Calculated properties

Q: What does DFT-r2SCAN give for TiTa<sub>5</sub>C<sub>4</sub> in C2/m, No. 12?
A: The density is 13.15 g/cm³, the energy above competing phases is 77 meV/atom, the cohesive energy is 8.20 eV/atom and the states at Fermi level is 0.30 per eV per atom.

Task: estimate the perturbation theory (r2SCAN) result for Zn2Sn2Sb3P in C2 (temperature: 900, bands: hse06, carriers: electrons, doping: 19).
Answer: electronic permittivity, as AMSET was given it 15.9

Q: What does HSE06's form (at 33% exact exchange) with spin-orbit coupling give for chalcopyrite CuAlSe2 in I-42d (donors: 5, acceptors: 5, bias: 0.3, share: 33)?
A: The calculated excess of its least direct gap over that gap is 0.00 eV and the density-of-states mass of the n side's electrons is 0.19 mₑ.

Task: estimate the DFT-r2SCAN result for Y2AgAl3 in R-3m.
Answer: spin polarisation of the current, negative for the minority spin 0.00 %, lowest plasma frequency of any direction 4.42 eV, highest plasma frequency of any direction 4.85 eV, resistivity times mean free path 13.4 10⁻¹⁶ Ω m², resistivity times mean free path, along the best axis 11.5 10⁻¹⁶ Ω m² and resistivity times mean free path, along the worst axis 14.6 10⁻¹⁶ Ω m²

Q: What does derived from Eliashberg theory (on r2SCAN's linear response, with PBEsol's spin-orbit correction) give for HfVB4 in P6/mmm?
A: The thermodynamic critical field at 0 K is 2 mT.

Task: estimate the DFT-r2SCAN result for half-Heusler ThNiSn.
Answer: formation energy -0.73 eV per atom

Task: estimate the r2SCAN+U result for α-KGdW<sub>2</sub>O<sub>8</sub>.
Answer: volume 13.4 Å³ per atom

Q: What does DFT-PBEsol give for Hf2InN in P63/mmc (temperature: 300, grain: 20) (remark: without scattering by electrons; metallic, and in good metals electrons carry most of the heat; the lattice part leaves out scattering by electrons, so may be too high)?
A: The lattice thermal conductivity in its best direction at 300 K by the Boltzmann equation in PBEsol is 25.10 W/(m K), the mean lattice thermal conductivity with one isotope of each element at 300 K by the Boltzmann equation in PBEsol is 21.56 W/(m K), the lattice thermal conductivity along a at 300 K by the Boltzmann equation in PBEsol is 25.10 W/(m K), the lattice thermal conductivity along b at 300 K by the Boltzmann equation in PBEsol is 25.10 W/(m K) and the lattice thermal conductivity along c at 300 K by the Boltzmann equation in PBEsol is 10.95 W/(m K).

Task: estimate the Boltzmann equation in r2SCAN+U result for Sr<sub>2</sub>Mo<sub>3</sub>O<sub>8</sub> in P6<sub>3</sub>mc, No. 186.
Answer: share of the lattice thermal conductivity that is tunnelling between modes at 300 K by the Boltzmann equation in r2SCAN+U 10.94 %, ratio of the best direction's lattice thermal conductivity to the worst's at 300 K by the Boltzmann equation in r2SCAN+U 1.38, lattice thermal conductivity in its worst direction at 300 K by the Boltzmann equation in r2SCAN+U 3.02 W/(m K), mean width of the phonons, as a share of their frequency, at 300 K by the Boltzmann equation in r2SCAN+U 1.94 % and mean lattice thermal conductivity in r2SCAN+U at 300 K 3.40 W/(m K)

Task: estimate the DFT-HSE06 result for Ag2MoO4 in Fd-3m.
Answer: calculated least direct gap 3.59 eV and calculated band gap with spin-orbit coupling 3.51 eV
As measured, Ag2MoO4 (Fd-3m) has an optical gap of 3.38 eV (the highest of five samples, the lowest being 3.30 eV, at an unstated temperature, by diffuse reflectance, on a powder).

Task: estimate the r2SCAN, without spin-orbit coupling, averaged at 300 K, over all directions result for Li<sub>2</sub>SbF<sub>5</sub> in Cm, No. 8.
Answer: mean hole mass 2.73 mₑ

Task: estimate the HSEsol result for Cu2MgSiTe4 in #121.
Answer: magnetic moment 0.00 μB per atom

Q: What does DD-r2SCANH with spin-orbit coupling give for pyrite-type CdS2 in Pa-3?
A: The calculated band gap is 2.53 eV.

Q: What does DFT-r2SCAN give for TiNb3C4 in Cmmm?
A: The logarithmic mean energy of the phonons that couple in r2SCAN is 30.5 meV, the London penetration depth without defects in r2SCAN is 41 nm, the coherence length without defects in r2SCAN is 49 nm, the spread of the superconducting gap over the Fermi surface in r2SCAN is 33 % and the product of λ and the phonons' mean square energy in r2SCAN is 1387 meV².

Q: What does DFT-r2SCAN give for the (012) face of Sc<sub>3</sub>Cu in Pnma, No. 62?
A: The surface energy is 1.60 J/m².

Task: estimate the evGW0 from r2SCAN result for defect chalcopyrite ZnGa<sub>2</sub>S<sub>4</sub>.
Answer: least direct gap by evGW0 4.17 eV

Task: estimate the DFT-r2SCAN result for In<sub>2</sub>BiTe in R-3m, No. 166.
Answer: density 7.74 g/cm³, energy above competing phases 93 meV/atom and states at Fermi level 0.36 per eV per atom

Q: What does full matrix elements in PBEsol, on HSE06's bands give for wurtzite BeO in P63mc?
A: The hole mobility from full matrix elements is 94 cm²/(V s).

Task: estimate the DFT-r2SCAN result for the (001) face of Ag<sub>3</sub>Mo<sub>3</sub>O<sub>9</sub>(AsO<sub>4</sub>) in P-1, No. 2.
Answer: surface energy 0.34 J/m²

Q: What does DFT-r2SCAN give for Fe<sub>5</sub>Co in P4/mmm, No. 123?
A: The volume is 11.6 Å³ per atom.

Q: What does DFT-r2SCAN give for Pb4Os6O19 in I23?
A: The formation energy is -1.22 eV per atom.

Q: What does DFT-r2SCAN give for Sr2Rh2Cu15 in R-3m?
A: The formation energy is -0.04 eV per atom.

Q: What does r2SCAN+rVV10 give for Cd<sub>3</sub>BeS<sub>4</sub> in I-42m, No. 121?
A: The magnetic moment is 0.00 μB per atom.

Task: estimate the r2SCAN+rVV10 result for AgAl<sub>3</sub>Sb<sub>2</sub>Te<sub>2</sub> in P-4m2, No. 115.
Answer: magnetic moment 0.00 μB per atom

Q: What does Boltzmann equation in r2SCAN give for Ba<sub>6</sub>ZrO<sub>8</sub> in Fm-3m, No. 225?
A: The mean width of the phonons, as a share of their frequency, at 600 K by the Boltzmann equation in r2SCAN is 14.42 %.

Task: estimate the DFT-r2SCAN result for Ba<sub>4</sub>PtO<sub>6</sub> in R-3c, No. 167.
Answer: density 7.25 g/cm³, energy above competing phases -27 meV/atom and cohesive energy 5.17 eV/atom

Task: estimate the r2SCAN+U result for Ba<sub>4</sub>Cu<sub>2</sub>O<sub>7</sub> in P2<sub>1</sub>/c, No. 14.
Answer: shear modulus 42 GPa and Young's modulus 110 GPa

Task: estimate the DFT-r2SCAN result for Sc2Si2O7 in P21/m.
Answer: formation energy -3.38 eV per atom

Task: estimate the DFT-r2SCAN result for the (01-12) surface of PrAgAl2 in R-3m.
Answer: work function 3.44 eV

Task: estimate the DFT-r2SCAN result for Sc<sub>2</sub>CoIn in Fm-3m, No. 225.
Answer: largest atomic moment 1.79 μB, magnetisation 0.00 T, size of the spin polarisation at Fermi level 0.00 % and lead of parallel spins over the best other order -19 meV per magnetic atom

Q: What does derived from Berry phases for the Born charges (r2SCAN) give for Cd2InMo3Se8 in R-3m?
A: The mean Born charge of In is 3.41 e.

Task: estimate the DFT-r2SCAN result for Ag3TiSe4 in P-43m.
Answer: shear modulus 7 GPa and Young's modulus 19 GPa